DFT results

| Formula | Space group | Case | lab value | Theory | Remark | Formation enthalpy [eV atom⁻¹] |
|---|---|---|---|---|---|---|
| CEuOSi | No. 156 | - | - | SevenNet-l3i5 (machine-learned potential) | - | -0.3 |
| potassium indium selenide KInSe2 | No. 122 | - | - | DFT (PBEsol) | doubtful: it includes the strain energy of another functional's geometry | -0.8 |
| HfTiO4 | P-4m2 | - | HfTiO4 (orthorhombic alpha-PbO2 type, disordered, Pbcn): formation enthalpy = -2034 kJ/mol, or -3.513 eV/atom (powder, 298 K, oxide-melt solution calorimetry with tabulated oxide enthalpies) | DFT (PBEsol) | - | -3.3 |
| intermetallic Au2CuIn | No. 123 | - | - | DFT (PBE) | - | -0.1 |
| F3PY2 | No. 65 | - | - | r2SCAN meta-GGA | - | -3.2 |
| LuTiAl2O6 | P4/mmm | - | - | DFT (PBEsol) | - | -2.8 |
| AsC2ClFe4 | No. 187 | - | - | SevenNet-0 (machine-learned potential) | - | 0.1 |
| MgSnO2 | P4/nmm | - | - | rev-vdW-DF2 | - | -2.0 |
| KO6SeTe | No. 74 | - | - | SevenNet-l3i5 (machine-learned potential) | - | -0.9 |
| gallium aluminum phosphide Ga2AlP3 | No. 9 | - | - | PET-OMat-S+D3(BJ) (machine-learned potential) | - | -0.5 |
| yttrium indium aluminum oxide YInAl6O12 | No. 1 | - | - | r2SCAN meta-GGA | - | -3.1 |
| Ba2FeNbO6 | P4/mmm | - | - | PW91 | doubtful: it includes the strain energy of another functional's geometry | -2.8 |
| Mg5MnSe2Te4 | Cm | - | - | DFT (PBE) | - | -0.9 |
| Pb2SSe | P4/nmm | started as Pmn21 | - | r2SCAN meta-GGA | doubtful: it includes the strain energy of another functional's geometry | -0.7 |
| AsHLiO10P3 | No. 5 | - | - | DFT (PBE) | doubtful: it includes the strain energy of another functional's geometry | -1.8 |
| rutile stannic oxide | - | - | formation enthalpy = -577.6 kJ/mol, or -1.995 eV/atom (298 K) | SevenNet-0+D3(BJ) (machine-learned potential) | - | -1.8 |
| ordered Ta0.5Nb0.5Ru3 | No. 123 | - | - | r2SCAN meta-GGA | - | -0.2 |
| SrPd2AsGe | I4mm | - | - | LAK | doubtful: it includes the strain energy of another functional's geometry | -0.7 |
| hafnium titanium vanadium nitride HfTi3VN5 | No. 160 | - | - | r2SCAN meta-GGA | doubtful: it includes the strain energy of another functional's geometry | -1.8 |
| tin titanium selenide SnTiSe4 | No. 164 | - | - | PBE+D3(BJ) | - | -0.7 |
| zincblende beryllium sulphide | - | - | formation enthalpy = -233 kJ/mol (298 K, thermochemical tables) | r2SCAN meta-GGA | doubtful: it includes the strain energy of another functional's geometry | -1.2 |
| ordered Ge0.75Si0.25O2 | No. 12 | - | - | DFT (PBE) | - | -1.8 |
| C7Ge5 | No. 25 | - | - | PET-OMAD-S (machine-learned potential) | - | 0.8 |
| InGaS3 | P63/mmc | - | - | DFT (PBE) | - | -0.5 |